First-principles data

Compound  Space group  System  experimental value  Theory  Remark  Result
orthorhombic CdMgTe2  Pna21  -  -  HSE06  -  theoretical E_g^dir 2.49 eV
cubic Tl2TeCl6  Fm-3m  -  -  HSE06  -  theoretical E_g^dir 3.36 eV; theoretical E_g^SOC 2.99 eV
cubic Cd2P5  F-43m  -  -  HSE06  -  theoretical E_g^dir 1.61 eV
orthorhombic HfK2GeO5  Cmcm  -  -  r2SCAN+rVV10  -  theoretical E_g^dir 4.60 eV
monoclinic FeCa3O4  Cm  -  -  HSE06  -  theoretical E_g^dir 3.16 eV
orthorhombic YRbGeO4  Pnma  -  -  HSE06  -  theoretical E_g^dir 5.22 eV
tetragonal ZnCuAgSiS4  I-4  -  -  HSE06  -  theoretical E_g^dir 2.42 eV
RbAsSe2  P21/c  -  -  HSE06  -  theoretical E_g^dir 2.25 eV; theoretical E_g^SOC 2.23 eV
orthorhombic ScDyS3  Pnma  -  -  HSE06  4f levels left out  theoretical E_g^dir 2.93 eV
triclinic TcTiZr3HfSe12  P1  -  -  HSE06  -  theoretical E_g^dir 0.89 eV
MgInGaTe4  I-4  -  -  HSE06  -  theoretical E_g^dir 2.16 eV; theoretical E_g^SOC 1.85 eV
cubic spinel Zn2GeO4  -  -  Zn2GeO4 (R-3): band gap 4.68 eV  HSE06  -  theoretical E_g^dir 3.47 eV
monoclinic Hf3Sc4S12  C2/m  -  -  r2SCAN+D4  -  theoretical E_g^dir 2.08 eV
tetragonal K4CsSbTe  P4/mmm  -  -  HSE06+D3  -  theoretical E_g^dir 1.35 eV; theoretical E_g^SOC 1.17 eV; calculated density 3.25 g cm⁻³; energy relative to competing phases 33 meV/atom
cubic In2Hg3Te2O12  Pn-3  -  -  HSE06  -  theoretical E_g^dir 1.32 eV; theoretical E_g^SOC 1.25 eV
NbVO5  Pnma  -  -  HSE06  -  theoretical E_g^dir 3.31 eV
orthorhombic Nb3CsO8  Pmmn  -  -  HSE06  -  theoretical E_g^dir 4.44 eV; theoretical E_g^SOC 4.15 eV; calculated density 4.43 g cm⁻³; energy relative to competing phases -16 meV/atom
triclinic As6S5  P1  no spin  -  r2SCAN+rVV10  -  theoretical E_g^dir 1.88 eV
monoclinic Pt4Br7F9  P2  -  -  HSE06  -  theoretical E_g^dir 2.29 eV; theoretical E_g^SOC 2.20 eV
trigonal AlYTeS2  P-3m1  -  -  HSE06+D3  -  theoretical E_g^dir 2.85 eV; theoretical E_g^SOC 2.53 eV; calculated density 3.88 g cm⁻³; energy relative to competing phases 100 meV/atom
Sr3SiO  Pnma  -  optical gap 0.84 eV (from a Tauc plot for a direct gap, at room temperature, by diffuse reflectance, on a pressed powder)  HSE06  -  theoretical E_g^dir 0.70 eV
SrCa3GeSi  R-3m  -  -  HSE06  -  theoretical E_g^dir 0.83 eV; theoretical E_g^SOC 0.83 eV; calculated density 2.63 g cm⁻³; energy relative to competing phases 30 meV/atom
hexagonal NbRbTe2  P63/mmc  -  -  HSE06  -  theoretical E_g^dir 1.03 eV; theoretical E_g^SOC 0.88 eV
tetragonal Sr3GeO5  P4/ncc  -  -  HSE06  -  theoretical E_g^dir 4.66 eV